DFT results

With mBEEF, we obtain for neutral antisite Au on the Cd sublattice in CsAuCdSe2 (space group C2/m) (30-atom supercell) a calculated widest DOS gap near the Fermi level E_F of 1.941 eV and a calculated HOMO-LUMO energy gap ΔE_HL of 0.000 eV.

Calculations on wolframite-type gallium tantalate (space group P2/c) with LMBJ yield a calculated widest DOS gap near the Fermi level E_F of 5.267 eV and a calculated HOMO-LUMO energy gap ΔE_HL of 5.267 eV. Measurements on it find a band gap of 4.61 eV (powder, diffuse reflectance).